Simulation summary

hübnerite (manganese tungsten oxide) by PBEsol+U (remark: on the crystal relaxed again in that, with a U of 3.9 eV on Mn and 6.2 eV on W) → clamped-ion dielectric permittivity ε(∞) 5.24; vs experiment: electronic permittivity = 5.48 (monoclinic wolframite-type, single crystal, along b, 10 K, polarized infrared reflectivity)
cadmium thiochromite thiospinel by HSE06+D3 (remark: D3 may have made this false) → clamped-ion dielectric permittivity ε(∞) 7.35; vs experiment: electronic permittivity = 7.84 (spinel, 300 K)
fluorite-type strontium dichloride (space group Fm-3m, no. 225) by HSEsol → clamped-ion dielectric permittivity ε(∞) 2.81; vs experiment: electronic permittivity = 2.72 (fluorite)
B1 calcia by PBE0 → clamped-ion dielectric permittivity ε(∞) 3.32; vs experiment: electronic permittivity = 3.27
TlTiO(PO₄) (thallium titanyl phosphate) (space group Pna2₁, no. 33) by BLYP → clamped-ion dielectric permittivity ε(∞) 4.31
NbSbO4 (space group Pna21) by HSE06 hybrid DFT → clamped-ion dielectric permittivity ε(∞) 5.06
MgNb₂O₆ (magnesium metaniobate) (space group Pbcn, no. 60) by HSEsol → clamped-ion dielectric permittivity ε(∞) 4.31
rock salt muriate of potash, geometry optimized at the r²SCAN+rVV10 level by r²SCAN+rVV10 with independent particles and r²SCAN+rVV10's gap → clamped-ion dielectric permittivity ε(∞) 2.48; vs experiment: electronic permittivity = 2.13 (NaCl structure, square of refractive index)
BiCu3O2(SeO3)2Cl (space group Pmmn), on the r2SCAN+U+rVV10 structure by HSE06 hybrid DFT (remark: on the structure from r²SCAN+U+rVV10) → clamped-ion dielectric permittivity ε(∞) 3.98
cadmium selenochromite spinel by PBE+D3 (remark: D3 may have made this false) → clamped-ion dielectric permittivity ε(∞) 12.6; vs experiment: electronic permittivity = 11.3 (spinel, 80 K)
zinc blende ZnS by GGA-PBE → clamped-ion dielectric permittivity ε(∞) 5.95; vs experiment: electronic permittivity = 5.2 (sphalerite)
EuO (europous oxide) (space group Fm-3m, no. 225) by HSE06 hybrid DFT → clamped-ion dielectric permittivity ε(∞) 8.76; vs experiment: electronic permittivity = 4.6
perovskite neodymium scandium oxide, geometry optimized at the r²SCAN+rVV10 level by r2SCAN meta-GGA → clamped-ion dielectric permittivity ε(∞) 4.53
Y₃Fe₅O₁₂ (yttrium iron garnet) (space group Ia-3d, no. 230) by GGA-PBEsol → clamped-ion dielectric permittivity ε(∞) 10.9; vs experiment: electronic permittivity = 4.84 (garnet)
xenotime terbium(III) phosphate by BLYP → clamped-ion dielectric permittivity ε(∞) 3.23
orthorhombic copper metagermanate, structure optimized with r2SCAN+rVV10+U by HSE06 hybrid DFT (remark: on the structure from r²SCAN+U+rVV10) → clamped-ion dielectric permittivity ε(∞) 3.51; vs experiment: electronic permittivity = 3.5 (along x, axis labelled x in source)
ceria (cerium(IV) oxide) by GGA-PBE → clamped-ion dielectric permittivity ε(∞) 7.86; vs experiment: electronic permittivity = 5.31 (fluorite)
In₂Te₃ (indium sesquitelluride) (space group Imm2, no. 44), crystal structure from r2SCAN with D4 dispersion by r2SCAN meta-GGA → clamped-ion dielectric permittivity ε(∞) 8.99
corundum-type Mg₄Ta₂O₉ by r2SCAN meta-GGA → clamped-ion dielectric permittivity ε(∞) 3.54
B3 aluminium antimonide, geometry optimized at the r²SCAN+rVV10 level by r2SCAN meta-GGA → clamped-ion dielectric permittivity ε(∞) 10.2; vs experiment: electronic permittivity = 10.2 (cubic)
Mg4Nb2O9 (space group P-3c1) by r²SCAN+D3 → clamped-ion dielectric permittivity ε(∞) 3.80
Ba₂TbNbO₆ (space group I4/m, no. 87) by DFT-LDA → clamped-ion dielectric permittivity ε(∞) 4.92
alpha-cuprous azide by r2SCAN meta-GGA → clamped-ion dielectric permittivity ε(∞) 5.46
CoGa2O4 (space group Imma), on the r2SCAN+U structure by PBEsol+U (remark: on the structure from r²SCAN+U) → clamped-ion dielectric permittivity ε(∞) 4.67
scheelite-type calcium molybdenum oxide (space group I4₁/a, no. 88) by PBE0 → clamped-ion dielectric permittivity ε(∞) 3.48
K₂Mo₂O₇ (dipotassium dimolybdate) (space group P-1, no. 2) by revPBE (remark: it relaxed far from the starting structure) → clamped-ion dielectric permittivity ε(∞) 2.85
tarapacaite (dipotassium chromate) by BLYP (remark: it relaxed far from the starting structure) → clamped-ion dielectric permittivity ε(∞) 2.59
bismuthinite (bismuth trisulfide) (space group Pnma, no. 62) by revPBE+D3 → clamped-ion dielectric permittivity ε(∞) 15.4; vs experiment: electronic permittivity = 10.9 (orthorhombic)
Ca₃Ga₃TaSi₂O₁₄ (calcium tantalum gallium silicate) (space group P321, no. 150) by r²SCAN+D3 → clamped-ion dielectric permittivity ε(∞) 3.28
monazite neodymium(III) phosphate by PBE0 → clamped-ion dielectric permittivity ε(∞) 3.16
SrGeO₃ (strontium metagermanate) (space group Pm-3m, no. 221) by HSE06+D3 → clamped-ion dielectric permittivity ε(∞) 3.92
cubic double perovskite barium magnesium tungstate by BLYP → clamped-ion dielectric permittivity ε(∞) 4.38